revTPSS gives monoclinic barium bismuth oxide (C2/m) a density of states within about 0.2 eV of the Fermi level of 0.048 states/eV per atom.
PBE0 gives SnSiO4 (Pnc2) (+3.38% shear strain between [001] and [010]) a calculated band gap of 4.53 eV.
Experimentally, SrSnO3 (Pnma) has a volume of 13.07 Å³/atom (diffraction). PET-MAD-S 1.6 (machine-learned potential) gives cubic perovskite strontium tin oxide a volume of 13.4 Å³/atom.
PBEsol+D3(BJ) gives lithium nitrate (R-3c) (+1% strain along the [11-20] axis, no transverse cell relaxation) an energy relative to the unstrained cell of 0.344 meV/atom and a uniaxial stress, positive in tension of 1.191 GPa.
PBE predicts that BaSrNb2O6 (Fm-3m) has a volume of 13.7 Å³/atom.
LDA gives NbVCP (R3m) a volume of 12.1 Å³/atom.
PET-OMat-S (machine-learned potential) predicts that Ti3V2C2N3 (R3m) has an elastic constant C44 of 161.6 GPa, a Poisson's ratio (Hill average) of 0.257, a longitudinal speed of sound in a polycrystal of 9.289 km/s, a transverse speed of sound in a polycrystal of 5.310 km/s and an elastic Debye temperature of 830.9 K.
PBEsol gives GaIn$_{5}$P$_{6}$ (P31m) a lowest optical phonon at the zone centre (negative if imaginary) of 52.82 cm⁻¹.
r2SCAN+rVV10 gives SnIr$_{2}$Li (Fm-3m) a density of states within about 0.2 eV of the Fermi level of 0.241 states/eV per atom and a mean Fermi velocity of 10.41 10⁵ m/s.
Experiment gives InS (Pnnm) a volume of 23.29 Å³/atom (diffraction). SevenNet-0+D3(BJ) (machine-learned potential) gives indium(II) sulfide (C2/m) a volume of 23.2 Å³/atom.
PBE+D3 gives hcp Mg (P63/mmc) (-2.4% biaxial strain in the (11-20) plane) (remark: doubtful) an energy relative to the unstrained cell of 6.887 meV/atom.
LDA gives tetragonal TlS (I4/mcm) (remark: doubtful) an elastic constant C44 of 11.76 GPa, a Poisson's ratio (Hill average) of 0.316, a longitudinal speed of sound in a polycrystal of 2.674 km/s, a transverse speed of sound in a polycrystal of 1.386 km/s and an elastic Debye temperature of 159.7 K.
PBEsol gives AlBP2 (Cm) a density of states within about 0.4 eV of the Fermi level of 0.146 states/eV per atom.
PBEsol predicts that Hf5Nb3C8 (P4/mmm) (P4/mmm order with 50% unlike pairs) has a density of 11.18 g/cm³, a mean distance to the nearest neighbour of 2.245 Å, a lattice constant a of 3.221 Å and a lattice constant c of 18.13 Å.
In experiments on unstrained EuTiO3 (perovskite type, Pm-3m), the density is 6.952 g/cm³ (X-ray cell volume). PBEsol predicts that cubic europium titanium oxide (biaxially strained by +1.5% in the (001) plane) has a density of 6.903 g/cm³, a mean distance to the nearest neighbour of 2.107 Å, a shortest distance from Eu to its first shell of neighbours of 2.752 Å, a longest distance from Eu to its first shell of neighbours of 2.784 Å and a strain normal to the (001) plane of -0.841 %.
PET-MAD-S 1.6 (machine-learned potential) predicts that CdLi$_{2}$Ge (Fm-3m) has a volume of 16.3 Å³/atom.